Formula	Space group	Theory	Result	experiment
potassium sodium cobalt bromide (KNaCoBr4)	P21/m	r2SCAN+U+rVV10	average Bader charge of K 0.86 e; average Bader charge of Na 0.89 e; average Bader charge of Co 1.06 e; average Bader charge of Br -0.70 e	-
LaScMoO6	P312	r2SCAN	splitting of the top two valence bands 0.14 eV	-
chalcomenite (CuSeO3·2H2O)	-	r2SCAN	average volume per atom 10.1 A^3/atom	volume 10.28 Å³/atom (diffraction)
Eu1 O8 P2 Si1	C2/m	r2SCAN	avg. Bader vol. (Eu) 19.0 Å³; avg. Bader vol. (Si) 2.4 Å³; avg. Bader vol. (P) 2.7 Å³; avg. Bader vol. (O) 14.1 Å³	-
La-Sn-Bi compound La2SnBi6	C2/m	r2SCAN+rVV10	tin 5p occupation number per atom 2.3; DOS-weighted average of E − EF over occupied Sn 5p states -2.51 eV; bismuth 6s occupation number per atom 1.8; DOS-weighted average of E − EF over occupied Bi 6s states -10.71 eV; bismuth 6p occupation number per atom 3.2; DOS-weighted average of E − EF over occupied Bi 6p states -2.40 eV	-
La4Au3Sb8	P-4m2	r2SCAN+rVV10	volume-specific absorption cross-section σ_abs/V of a small sphere in H₂O (400–700 nm) 14 μm²/μm³; volume-specific absorption cross-section σ_abs/V of a small sphere in H₂O (700–1350 nm) 7.2 μm²/μm³	-
Co-Ni-Zn compound CoNiZn2	I4/mmm	r2SCAN	d ln μ/d ln V of the magnetic moment μ 0.73; bulk modulus of elasticity 152 GPa	-
W-Cr-Ir compound W2CrIr9	P4/mmm	r2SCAN	plasma frequency 4.92 eV; Fermi velocity vF (rms) 5.21 ×10⁵ m/s; λ × ρ0 11.7 ×10⁻¹⁶ Ω m²; minimum plasma frequency 3.75 eV; maximum plasma frequency 5.41 eV; ρλ product along the best axis 9.57 ×10⁻¹⁶ Ω m²	-
Mg-Zr-In compound MgZr6In	Pm-3	r2SCAN	bulk modulus 92 GPa	-
Hf-Zr-Ir compound HfZrIr	Pnma	r2SCAN	⟨ε2^inter⟩ (800–2500 nm) 28	-
C15 LaRu2	Fd-3m	r2SCAN	D(EF) 1.08 per eV per atom	-
Na3BaSr2As2P	Amm2	r2SCAN+rVV10	formation energy relative to the convex hull 7 meV/atom; cohesive energy 3.17 eV/atom; calculated density 3.81 g/cm³	-